Simulation summary

Formula	Space group	Case	Method	Remark	Result	measured
Hf₃VCN₃	I4mm	-0.5% isotropic strain within the (001) plane	PET-OMat-S (machine-learned potential)	-	volume 11.3 Å³ per atom	-
YInN₂	P4/mmm	uniaxial [110] strain of +2%, laterally clamped	GGA-PBEsol	-	theoretical band gap 0.00 eV	-
InAlO₃	I4/mcm	-	MS2	doubtful	hole mass (harmonic mean over directions) 2.243 m_e	-
MoVB₂	I4₁md	-	SevenNet-0 (machine-learned potential)	-	formation energy -0.71 eV per atom	-
RbYOTe	Pmm2	-2.25% isotropic strain within the (001) plane	GGA-PBE	without LO-TO splitting	highest zone-center phonon 386 cm⁻¹	-
SrFCl	P4/nmm	-	SevenNet-l3i5 (machine-learned potential)	-	volume 20.4 Å³ per atom	volume = 19.74 Å³/atom (diffraction)
In₄PAs₂Sb	Pmm2	+2.4% isotropic strain within the (001) plane	LDA	-	energy relative to the unstrained cell 7.292 meV/atom; mean in-plane stress, positive in tension 1.618 GPa	-
PtGe₂ (platinum digermanide)	Pnnm	applied [010]–[100] shear of +4.5%	GGA-PBE	-	density of states within about 0.2 eV of the Fermi level 0.366 states/eV per atom; energy relative to the unstrained cell 8.691 meV/atom; shear stress 3.323 GPa	-
MnMg₄S₅	P3m1	-	SevenNet-l3i5 (machine-learned potential)	-	volume 22.8 Å³ per atom	-
TiWN₂	R3̄m	-	MACE-MPA-0 (machine-learned potential)	-	formation energy -0.90 eV per atom	-
Sr₂HfTiO₆	Amm2	-1% axial strain in the [010] direction	SevenNet-0 (machine-learned potential)	-	energy relative to the unstrained cell 0.886 meV/atom; uniaxial stress, positive in tension -2.120 GPa	-
AgIn₂N	P4/mmm	-	PET-OMat-S (machine-learned potential)	without LO-TO splitting	highest zone-center phonon 490 cm⁻¹	-